At the PBEsol level, AlO<sub>3</sub>Ti (#221) (at 4 GPa) shows a cell volume per atom of 10.9 Å^3/atom.
In the lab, GeSe (Pnma) shows a volume of 22.91 Å³/atom (diffraction). According to PBE, rhombohedral germanium selenide has a cell volume per atom of 23.6 Å^3/atom.
Measurements on IrO2 (P42/mnm) find a volume of 10.68 Å³/atom (diffraction). At the PBEsol level, pyrite-type iridium oxide shows a cell volume per atom of 9.6 Å^3/atom.
At the MACE-MPA-0 (machine-learned potential) level, Cr<sub>3</sub>Pb (#223) shows a cell volume per atom of 14.9 Å^3/atom.
According to LDA, SiIn (I-4m2) has a cell volume per atom of 20.2 Å^3/atom.
According to PBEsol, Si<sub>4</sub>TaW (#67) has a cell volume per atom of 13.8 Å^3/atom.
At the SevenNet-l3i5+D3(BJ) (machine-learned potential) level, GeIn<sub>4</sub>O<sub>8</sub> (#12) shows a cell volume per atom of 13.7 Å^3/atom.
At the PET-OMat-S (machine-learned potential) level, As<sub>4</sub>Ba<sub>4</sub>MgZn (#23) shows a cell volume per atom of 32.1 Å^3/atom.
At the PET-MAD-S 1.6 (machine-learned potential) level, ordered In<sub>0.5</sub>Ga<sub>0.5</sub>S (#23) shows a cell volume per atom of 23.4 Å^3/atom.
At the GFN1-xTB (tight binding) level, ordered MoSe<sub>1.75</sub>Te<sub>0.25</sub> (#6) (+3% biaxial strain in the (001) plane) (remark: doubtful: it relaxed to a cell whose proportions differ from the given one's by over 8%) shows a cell volume per atom of 21.2 Å^3/atom.
At the PBEsol level, CaHfO<sub>6</sub>PbZr (#82) shows a cell volume per atom of 13.3 Å^3/atom.
Measurements on WC (P-6m2) find a volume of 10.38 Å³/atom (300 K, diffraction). At the PBEsol level, WC (Cmcm) shows a cell volume per atom of 11.0 Å^3/atom.
According to PET-OMat-S (machine-learned potential), ordered CGe<sub>2.5</sub>Si<sub>2.5</sub> (#156) has a cell volume per atom of 18.4 Å^3/atom.
According to LDA, ordered Ge<sub>0.5</sub>Si<sub>0.5</sub>O<sub>2</sub> (#5) (at 3 GPa) has a cell volume per atom of 13.0 Å^3/atom.
According to PBEsol, ordered Ga<sub>0.75</sub>Al<sub>0.25</sub>N (#156) has a cell volume per atom of 11.1 Å^3/atom.
According to GFN1-xTB (tight binding), Al<sub>2</sub>As<sub>3</sub>Ga<sub>2</sub>P (#160) has a cell volume per atom of 22.5 Å^3/atom.